BLYP predicts that Si5Se6 (C2/m) (remark: doubtful: it includes the strain energy of another functional's geometry) has a formation enthalpy of 0.10 eV/atom.
SevenNet-l3i5 (machine-learned potential) gives NbRbCsCl4Br2 (I-4m2) (-1.5% uniaxial strain along [001]) a mean atomic volume of 33.9 Å³ per atom.
LDA gives BiScTe (P4/nmm) a formation enthalpy of -0.80 eV/atom.
LAK gives cubic perovskite potassium niobium oxide (at 8 GPa) a calculated lowest direct band-gap energy E_dir of 2.698 eV.
r2SCAN predicts that ZnIn2SiO4 (C2/m) (+4.5% biaxial strain in the (001) plane, other dimensions held) has a reflectivity at 589 nm of 46.81 %, an index of refraction n for 589 nm light of 2.642, an extinction coefficient k at 589 nm of 2.570, an index of refraction n for 193 nm light of 1.453 and an extinction coefficient k at 193 nm of 0.850.
HSE06 predicts that Zr3VS7Se (P3m1) has a magnetic moment per atom of 0.08 μB per atom.
r2SCAN gives tetragonal lanthanum vanadate (I41/amd) a mean atomic volume of 15.2 Å³ per atom. Experimentally, LaVO4 (P21/c) has a volume of 13.90 Å³/atom (293 K, diffraction).
B3PW91 gives Cu2ScYO4 (P-3m1) a calculated lowest direct band-gap energy E_dir of 4.226 eV.
r2SCAN+rVV10 predicts that ordered GeSe0.75Te0.25 (Pm) (-0.8% uniaxial strain along [010]) has an electron effective mass of 0.28 mₑ.
MS0 gives Co2FeHf3 (P4/mmm) (remark: doubtful: it includes the strain energy of another functional's geometry) a formation enthalpy of -0.55 eV/atom.
r2SCAN gives GaSeF (P63mc) a formation enthalpy of -1.32 eV/atom.
optB88-vdW gives In4Ni (Im-3m) a formation enthalpy of 0.05 eV/atom.
HSE03 predicts that Bi2Se (P-3m1) (+2.25% shear strain between [11-20] and [1-100]) has a calculated bandgap energy of 0.00 eV.
r2SCAN gives tetragonal CsO2 (I4/mmm) (+2.4% biaxial strain in the (001) plane) a strain component in the direction normal to (001) of -0.320 %.
PBEsol predicts that wurtzite lithium bromide has a length of lattice vector a of 4.138 Å, a c-axis lattice parameter of 6.609 Å, a density of 2.943 g cm⁻³, a mean distance to the closest neighbouring atom of 2.514 Å, a shortest bond length from Br to its first coordination sphere of 2.514 Å and a maximum first-shell bond length around bromine of 2.521 Å. As measured, LiBr (rock-salt, Fm-3m) has a density of 3.46 g/cm³.
PBEsol predicts that TeS (P1) (at 1.5 GPa) has a mean atomic volume of 24.5 Å³ per atom.